## Zn₆SSe₂Te₃ (space group Pm, no. 6), +3% (001) biaxial strain
PET-OMat-S (machine-learned potential) results
V/N: 27.0 Å³ per atom

## CuMnO2 (space group P-1), -2% biaxial strain in the (001) plane
DFT (PBEsol) results
V/N: 10.8 Å³ per atom
measured: unstrained CuMnO2 (C2/m): volume = 11.38 Å³/atom (diffraction)

## FeInF6 (space group R-3m)
HISS results
remark: not the ground state
V/N: 10.9 Å³ per atom

## Rb2Li2ZrS4 (space group C222)
PET-MAD-S 1.6+D3(BJ) (machine-learned potential) results
V/N: 26.3 Å³ per atom

## Cd5SSeTe3 (space group R3m), +1.5% biaxial strain in the (0001) plane
DFT (PBEsol) results
V/N: 31.5 Å³ per atom

## ordered Sn₃PbTe₀.₅Se₃.₅ (space group I4/mmm, no. 139)
DFT (PBEsol) results
V/N: 27.6 Å³ per atom

## Cu₂GeS₃ (space group Cm, no. 8), Cm ordering
DFT (PBEsol) results
remark: doubtful: it relaxed to a cell whose proportions differ from the given one's by over 8%
V/N: 18.2 Å³ per atom

## La₂Fe₁₇ (space group R3̄m, no. 166), +1% (0001) biaxial strain
DFT (PBEsol) results
V/N: 13.0 Å³ per atom

## NiAu₂ (space group C2/m, no. 12), under an applied pressure of 16 GPa
DFT (PBEsol) results
V/N: 13.8 Å³ per atom

## LaPtGaN (space group P4/nmm, no. 129), ε_[100] = +1.2%, uniaxial
PET-OMat-S (machine-learned potential) results
V/N: 18.0 Å³ per atom

## Ta₂Cd (space group I4/mmm, no. 139)
AM05 results
V/N: 18.5 Å³ per atom

## NbRu₅C₄ (space group P4/mmm, no. 123)
HSE06 hybrid DFT results
V/N: 10.6 Å³ per atom

## ZrTi₂Si₂ (space group P4/mbm, no. 127), ε_[001] = -2%, uniaxial
r2SCAN meta-GGA results
V/N: 16.1 Å³ per atom

## L12 ScIr₃, under an applied pressure of 2 GPa
PET-OMAD-S (machine-learned potential) results
V/N: 14.7 Å³ per atom

## TaNb₅P₆ (space group Amm2, no. 38)
PET-OMat-S (machine-learned potential) results
V/N: 16.2 Å³ per atom

## CF₂OS (space group P2₁/c, no. 14), -2.25% (010) biaxial strain
r2SCAN+D3(BJ) results
V/N: 14.8 Å³ per atom